## ScTe in P6₃/mmc, substitutional Na impurity at the Sc site, 1 out of 16
r²SCAN results
lattice constant a: 4.146 Å
lattice constant c: 13.80 Å
mean distance from the doped site to its 6 nearest neighbours: 3.001 Å
change in volume per atom: 1.090 %

## chalcopyrite copper aluminium disulphide, substitutional vanadium impurity at the Al site, site fraction 1/8
r²SCAN results
lattice constant a: 5.296 Å
lattice constant c: 10.52 Å
mean distance from the doped site to its 4 nearest neighbours: 2.313 Å
change in volume per atom: 0.378 %

## tetragonal lanthanum orthovanadate, Cd_V, site fraction 1/6
r²SCAN results
lattice constant a: 7.514 Å
lattice constant c: 6.633 Å
mean distance from the doped site to its 4 nearest neighbours: 2.032 Å
change in volume per atom: 2.674 %

## Au3In3Sn in R-3, Ge substituting for Sn, 1 in 4
r²SCAN results
lattice constant a: 8.175 Å
lattice constant c: 17.28 Å
mean distance from the doped site to its 6 nearest neighbours: 2.775 Å
change in volume per atom: -1.550 %

## UCo4B in P6/mmm
GGA-PBEsol results
remark: doubtful
lattice constant a: 4.799 Å
lattice constant c: 6.852 Å

## monoclinic Al7P4As3 in No. 5, Se_P (site 2 of 2), site fraction 1/8
r²SCAN results
lattice constant a: 12.46 Å
lattice constant b: 5.560 Å
lattice constant c: 8.788 Å
mean distance from the doped site to its 4 nearest neighbours: 2.531 Å
change in volume per atom: 0.437 %

## monoclinic MgNaRbO2 in No. 15
HSE06 results
lattice constant a: 6.782 Å
lattice constant b: 10.10 Å
lattice constant c: 5.512 Å
density: 3.437 g/cm³
mean distance to the nearest neighbour: 2.242 Å
β of the conventional cell: 122.6 °

## tetragonal Cu2SrO2 in No. 141
r²SCAN results
lattice constant a: 5.457 Å
lattice constant c: 9.843 Å
lab value: a = 5.469, c = 9.826 Å (powder)

## PrZn3P3 in P63/mmc, Au substituting for Zn (3-fold site), 1 in 18
GGA-PBEsol results
lattice constant a: 3.985 Å
lattice constant c: 19.52 Å
mean distance from the doped site to its 3 nearest neighbours: 2.354 Å
change in volume per atom: 0.320 %

## monoclinic PdBaO3 in No. 12
HSE06 results
lattice constant a: 10.06 Å
lattice constant b: 5.707 Å
lattice constant c: 5.298 Å
density: 6.493 g/cm³
mean distance to the nearest neighbour: 2.138 Å
β of the conventional cell: 101.1 °

## orthorhombic FeB4O7 in No. 63, Al_Fe, site fraction 1/4
r²SCAN results
lattice constant a: 10.85 Å
lattice constant b: 6.455 Å
lattice constant c: 5.179 Å
mean distance from the doped site to its 5 nearest neighbours: 1.939 Å
change in volume per atom: -1.483 %

## monoclinic ordered In0.75Ga0.25As0.75Sb0.25 in No. 6, Cd_In (next to 2 As and 2 Sb), site fraction 1/12
r²SCAN results
lattice constant a: 7.533 Å
lattice constant b: 4.254 Å
lattice constant c: 7.566 Å
mean distance from the doped site to its 4 nearest neighbours: 2.685 Å
change in volume per atom: -0.507 %